Simulation summary

| compound | symmetry | method | remark | highest Γ-point phonon frequency [cm^-1] | experimental value |
|---|---|---|---|---|---|
| Ba$_4$InSbO$_8$ | Cmmm | DFT-r2SCAN | without LO-TO splitting | 710 | - |
| NaMnSb | P4/nmm | DFT-r2SCAN | without LO-TO splitting | 213 | - |
| thorium tritelluride (ThTe$_3$) | P2$_1$/m | r²SCAN+rVV10 | without LO-TO splitting | 188 | - |
| NaSm$_3$SiS$_7$ | P6$_3$ | DFT-r2SCAN | without LO-TO splitting | 555 | - |
| IrVO$_5$ | C2/c | DFT-r2SCAN | without LO-TO splitting | 913 | - |
| TmCuW$_2$O$_8$ | P2/c | DFT-r2SCAN | without LO-TO splitting | 884 | - |
| B2 TiCo | Pm-3m | DFT-r2SCAN | without LO-TO splitting | 243 | - |
| MnSbO | P4/nmm | r²SCAN+rVV10 | has imaginary modes; without LO-TO splitting | 535 | - |
| SrTa$_2$V$_2$O$_{11}$ | Cm | DFT-r2SCAN | has imaginary modes; without LO-TO splitting | 1040 | - |
| Sr$_2$Bi$_2$O$_2$Te$_3$ | C2/m | r²SCAN+rVV10 | without LO-TO splitting | 516 | - |
| CaAu3Al7 | R-3c | DFT-r2SCAN | without LO-TO splitting | 351 | - |
| CaMn$_2$O$_4$ | Cmcm | r²SCAN+U | has imaginary modes; without LO-TO splitting | 727 | - |
| zinc dinitrate (Zn(NO$_3$)$_2$) | R-3 | DFT-r2SCAN | without LO-TO splitting | 1473 | - |
| Ti2GeSi | P21/m | DFT-r2SCAN | without LO-TO splitting | 451 | - |
| Mg$_2$InNbN$_4$ | Pmn2$_1$ | DFT-r2SCAN | without LO-TO splitting | 803 | - |
| zinc pyrosulfate (ZnS$_2$O$_7$) | P-1 | DFT-r2SCAN | without LO-TO splitting | 1355 | - |
| Sr$_2$Ca$_2$Bi$_2$S | I4/mmm | r²SCAN+rVV10 | without LO-TO splitting | 403 | - |
| Y$_2$MnSe$_4$ | Fd-3m | r²SCAN+rVV10 | without LO-TO splitting | 238 | - |
| Li6UO6 | R-3m | DFT-r2SCAN | without LO-TO splitting | 719 | - |
| C$_6$H$_8$MnN$_{10}$O$_2$ | Aea2 | r²SCAN+rVV10 | without LO-TO splitting | 3333 | - |
| TiTaMoO6 | P-31c | r²SCAN+U | has imaginary modes; without LO-TO splitting | 755 | - |
| CsLi$_2$(NH$_2$)$_3$ | Cmcm | r²SCAN+rVV10 | has imaginary modes; without LO-TO splitting | 3496 | - |
| sodium monophosphide (NaP) | P2$_1$2$_1$2$_1$ | DFT-r2SCAN | without LO-TO splitting | 396 | - |
| Sr$_2$VWO$_6$ | C2/m | r²SCAN+U | without LO-TO splitting | 778 | - |
| NiIr2F9 | P321 | r²SCAN+U | without LO-TO splitting | 651 | - |
| Na$_2$ZnGe$_2$S$_6$ | Cc | DFT-r2SCAN | without LO-TO splitting | 438 | - |
| Ag2F5 | P-1 | DFT-r2SCAN | without LO-TO splitting | 578 | - |
| CaRu$_2$As$_2$ | I4/mmm | DFT-r2SCAN | without LO-TO splitting | 279 | - |
| brownmillerite Sr$_2$Fe$_2$O$_5$ | Ima2 | r²SCAN+U | without LO-TO splitting | 696 | highest zone-centre phonon 660 cm⁻¹ (Raman) |
| ZnCr$_5$S$_8$ | I-4m2 | DFT-r2SCAN | without LO-TO splitting | 377 | - |
| KPaAs$_2$ | R-3m | r²SCAN+rVV10 | without LO-TO splitting | 181 | - |
| magnesium formate dihydrate (C$_2$H$_6$MgO$_6$) | P2$_1$/c | r²SCAN+rVV10 | without LO-TO splitting | 3478 | - |